GW (G0W0@PBE) predicts that fluorite CaF2 has a calculated band-gap energy of 10.68 eV. Measurements on CaF2 (Fm-3m) find a band gap of 12.0 eV (fluorite). DFT (PBEsol) gives WMoSi (space group F-43m) (in the WRuSi lattice) a calculated band-gap energy of 0.00 eV. DFT (PBEsol) predicts that rocksalt ZrN ((001)-plane biaxial strain: -1%) has a calculated band-gap energy of 0.00 eV. Measurements on unstrained ZrN (Fm-3m) find a band gap of 0 eV (a metal, no gap). HSE06+D3(BJ) predicts that tetragonal rutile SnO2 has a calculated band-gap energy of 2.65 eV. As measured, it has a band gap of 3.5 eV (n-type electrode). r2SCAN+rVV10 predicts that cristobalite-like BPO4 has a calculated band-gap energy of 8.26 eV. DFT (LDA) predicts that ZnGeO3 (space group R-3c) has a calculated band-gap energy of 1.35 eV. DFT (PBEsol) predicts that SrAu2Si2 (space group I4/mmm) has a calculated band-gap energy of 0.00 eV. optB86b-vdW predicts that TaWMoN3 (space group P3m1) has a calculated band-gap energy of 0.00 eV. DFT (r2SCAN) predicts that CaRu2P2 (space group I4/mmm) (on the lattice of CaNi2P2) has a calculated band-gap energy of 0.00 eV. GW (G0W0@PBE) predicts that BaAlSiH (space group P3m1) has a calculated band-gap energy of 1.00 eV. HSE06@PBE predicts that K2HgO2 (space group I4/mmm) has a calculated band-gap energy of 3.59 eV. DFT (r2SCAN) predicts that Hf2ZrCN2 (space group P3m1) has a calculated band-gap energy of 0.00 eV.